How well do first-principles methods describe Pb6Sb6S17 (P21212)?

### Volume
| source | value | notes |
|---|---|---|
| r²SCAN | 25.37 Å³/atom | calculated |
| expt. | 24.61 Å³/atom | diffraction |